DFT results

1. Ca3La [R-3m], no spin: r2SCAN formation energy from the elements 0.0 eV atom⁻¹
2. BaZrTe3 [Pnma], temperature: 300, grain: 20: Boltzmann equation in PET-MAD, on a structure that the potential relaxed and DFT didn't mean LTC in 20 nm grains at 300 K from Boltzmann transport calculations using a machine-learned force field 0.696 W/m·K
3. IrSbTe [P213], temperature: 600, bands: hse06, carriers: holes, doping: 19: strained cells' stresses (r2SCAN) AMSET input longitudinal modulus 252 GPa
4. Hf3N4 [Cmcm]: a learned potential, on a structure that the potential relaxed and DFT didn't mean atomic volume of the structure optimised with a machine-learned potential and not with DFT 11.84 Å³/atom, MLIP formation energy (MLIP-relaxed structure, no DFT relaxation) -1.777 eV atom⁻¹, MLIP energy above competing phases (MLIP-relaxed structure, no DFT relaxation) 11 meV/atom [measured: Hf3N4 (I-43d): volume = 10.75 Å³/atom (diffraction)]
5. Te2O5 [P21]: an optimally tuned hybrid with spin-orbit coupling computed VBM–CBM gap 3.8 eV
6. α-Hg2MoO4 [C2/c]: HSE06 computed VBM–CBM gap 2.6 eV
7. YRh3Si2 [Imma]: linear response in r2SCAN electron-phonon coupling parameter λ_el-ph 0.16
8. scheelite-type AgTcO4 [I41/a]: the Bethe-Salpeter equation (on r2SCAN's bands) E_b^BSE (lowest singlet exciton) 0.470 eV, E(S_1) − E(T_1) 149.3 meV, E(first non-dark singlet) − E(S_1) 34 meV, energy offset ΔE of the lowest optically bright exciton from the lowest singlet state 59 meV
9. LuBeGe [P-6m2]: r2SCAN α²F-weighted log-average phonon energy from r2SCAN 23.4 meV, r2SCAN London penetration depth λ_L in the clean limit 46 nm, coherence length ξ of the defect-free superconductor calculated with the r2SCAN functional 6951 nm, λ_ep⟨(ħω)²⟩ with the r²SCAN functional 332 meV²
10. TlCr2Te4 [R-3m]: r2SCAN+rVV10 largest site-resolved magnetic moment 3.17 Bohr magnetons, magnetization 0.00 T, absolute DOS spin polarization at E_F 0.00 %, energy of the lowest non-ferromagnetic order relative to the ferromagnetic state -6 meV per magnetic atom
11. Mg2Pt [I4/mcm]: r2SCAN bulk modulus B 76 GPa
12. Mg(OH)F [Pnma]: phonons at Γ and the response to a field (r2SCAN) low-frequency dielectric constant used as input to AMSET 5.9, effective polar-mode energy E_po 74 meV
13. LaIrGeSi2 [I4mm]: r2SCAN cell volume per atom 19 Å³/atom
14. double perovskite Ba2MnMoO6 [Fm-3m]: Boltzmann equation in r2SCAN+U off-diagonal share of the phonon thermal conductivity at 300 K in an r2SCAN+U BTE calculation 9.82 %, average phonon linewidth-to-frequency ratio at 300 K from the Boltzmann transport equation with r2SCAN+U 2.88 %
15. SiTe [R3m], gap: HSE06, wavelength: 248, period: 100, width: 30, height: 150: Meep, on r2SCAN+rVV10 wire-grid polarisation extinction ratio for 248 nm light 18.7 dB, transmission of the wire grid at 248 nm 43 %
16. Co5Ga [C2/m]: r2SCAN formation energy from the elements 0.0 eV atom⁻¹
17. InAlN2 [Pna21]: r2SCAN calculated density 5.54 g/cm³, formation energy ΔE_cp relative to the most competing phases 14 meV/atom, E_coh per atom 4.74 eV atom⁻¹
18. LuCuGe [P-6m2]: r2SCAN spin polarization P of the electric current (P < 0 for minority spin) 0.00 %, smallest principal plasma frequency 4.04 eV, ω_p (maximum over directions) 7.57 eV, resistivity × mean free path (ρλ) 12.1 10⁻¹⁶ Ω m², minimum ρλ over the transport axes 6.3 10⁻¹⁶ Ω m², worst-axis ρλ product 22.7 10⁻¹⁶ Ω m²
19. Bi3TaO8 [Pc]: r2SCAN+rVV10 cell volume per atom 14 Å³/atom
20. YCoSb2 [P4/nmm]: r2SCAN net magnetization 0.0 Bohr magnetons per atom
21. Sr4BiNTe [I4mm]: r2SCAN+rVV10 shear modulus 25 GPa, elastic modulus (E) 62 GPa
22. CaBi2Ta2O9 [Cmc21]: HSE06 BTE-calculated a-axis lattice thermal conductivity κ_L at T = 300 K at the HSE06 level 0.92 W/m·K, κ_ph,b (300 K, HSE06 BTE) 2.01 W/m·K, HSE06 lattice thermal conductivity κ_lat in the c direction at 300 K from the phonon Boltzmann equation 1.89 W/m·K, HSE06 BTE mean free path Λ_50 at 50% thermal conductivity accumulation at 300 K 2.4 nm, isotopically pure mean κ_L at 300 K (HSE06, BTE) 1.61 W/m·K, proportion of heat-carrying phonon scattering due to 4-phonon interactions at 300 K (Peierls-Boltzmann equation, HSE06 hybrid functional) 16.3 %
23. PrThCo4 [R3m]: r2SCAN (remark: 4f moments left out) largest site-resolved magnetic moment 1.61 Bohr magnetons, magnetization 0.00 T, absolute DOS spin polarization at E_F 0.00 %
24. MgCd2S3 [Cmc21]: HSE06 computed VBM–CBM gap 3.0 eV